Task: estimate the PBEsol result for Ba3La6Fe2Co in P-31m (remark: without LO-TO splitting).
Answer: highest optical phonon frequency at Γ 135 1/cm

Q: What does HSE06 give for Mg2HfPb in P4/mmm, tetragonal (remark: without LO-TO splitting)?
A: The highest optical phonon frequency at Γ is 262 1/cm.

Q: What does PBEsol give for LaNi2C4 in I4_1/amd, tetragonal (remark: without LO-TO splitting)?
A: The highest optical phonon frequency at Γ is 757 1/cm.

Task: estimate the PET-OMat-S (machine-learned potential) result for LaFeNb2O7Br in P4/mmm, tetragonal (remark: without LO-TO splitting).
Answer: highest optical phonon frequency at Γ 983 1/cm

Task: estimate the LDA result for CuO2 in R-3m, rhombohedral (remark: without LO-TO splitting).
Answer: highest optical phonon frequency at Γ 503 1/cm

Task: estimate the PET-OMat-S (machine-learned potential) result for Ta2GaSi in P6_3/mmc, hexagonal (remark: without LO-TO splitting).
Answer: highest optical phonon frequency at Γ 447 1/cm

Q: What does PET-OMAD-S (machine-learned potential) give for CdSnSTe in P2/m, monoclinic (remark: without LO-TO splitting)?
A: The highest optical phonon frequency at Γ is 181 1/cm.

Q: What does SevenNet-l3i5 (machine-learned potential) give for RuCo2PdNi4 in P-4m2, tetragonal (remark: without LO-TO splitting)?
A: The highest optical phonon frequency at Γ is 276 1/cm.

Q: What does MACE-MPA-0 (machine-learned potential) give for Sc2AlSi2 in Immm, orthorhombic (remark: without LO-TO splitting)?
A: The highest optical phonon frequency at Γ is 409 1/cm.

Q: What does PBEsol give for Na3BrI2 in Imm2 (remark: without LO-TO splitting)?
A: The highest optical phonon frequency at Γ is 169 1/cm.

Task: estimate the LDA result for COS in R3m (at 3 GPa) (remark: without LO-TO splitting).
Answer: highest optical phonon frequency at Γ 2027 1/cm
In experiments on COS (R3m), the highest zone-centre phonon is 2004 cm⁻¹ (film, 65 K, infrared transmission at normal incidence).

Task: estimate the HSE06 result for Ta3MoCo2Cu2 in P4mm, tetragonal (remark: without LO-TO splitting).
Answer: highest optical phonon frequency at Γ 236 1/cm

Task: estimate the SevenNet-0 (machine-learned potential) result for Co6PdGe4 in P3m1, trigonal (remark: without LO-TO splitting).
Answer: highest optical phonon frequency at Γ 287 1/cm

Q: What does PET-OMat-S (machine-learned potential) give for MnTiVS4 in Cm (remark: without LO-TO splitting)?
A: The highest optical phonon frequency at Γ is 410 1/cm.

Q: What does PBEsol give for NaAg6Sn2 in P4/mmm, tetragonal (remark: without LO-TO splitting)?
A: The highest optical phonon frequency at Γ is 165 1/cm.

Q: What does PET-OMAD-S (machine-learned potential) give for Ca3Mg3In2Ga in P-62m, hexagonal (remark: without LO-TO splitting)?
A: The highest optical phonon frequency at Γ is 204 1/cm.

Task: estimate the BEEF-vdW result for TiNi2Ga in P4/mmm, tetragonal (remark: without LO-TO splitting).
Answer: highest optical phonon frequency at Γ 288 1/cm

Q: What does PET-OMAD-S (machine-learned potential) give for GePb11 in P31m, trigonal (remark: without LO-TO splitting)?
A: The highest optical phonon frequency at Γ is 164 1/cm.

Q: What does PBEsol give for TlSbF6 in R-3 (remark: without LO-TO splitting)?
A: The highest optical phonon frequency at Γ is 622 1/cm.

Q: What does PBEsol give for Pt5Cu3 in P4/mmm, tetragonal (remark: without LO-TO splitting)?
A: The highest optical phonon frequency at Γ is 237 1/cm.

Q: What does HSE03 give for Sc4Ag2CuAl in R-3m, rhombohedral (remark: without LO-TO splitting)?
A: The highest optical phonon frequency at Γ is 281 1/cm.

Task: estimate the PET-OMat-S (machine-learned potential) result for Co2Pd3Pt4 in C2/m, monoclinic (remark: without LO-TO splitting).
Answer: highest optical phonon frequency at Γ 208 1/cm

Q: What does PET-OMAD-S (machine-learned potential) give for Ta2In2C in R-3m, rhombohedral (remark: without LO-TO splitting)?
A: The highest optical phonon frequency at Γ is 669 1/cm.

Task: estimate the MACE-MPA-0 (machine-learned potential) result for Ba2P2O7 in C2/m, monoclinic (remark: without LO-TO splitting).
Answer: highest optical phonon frequency at Γ 1024 1/cm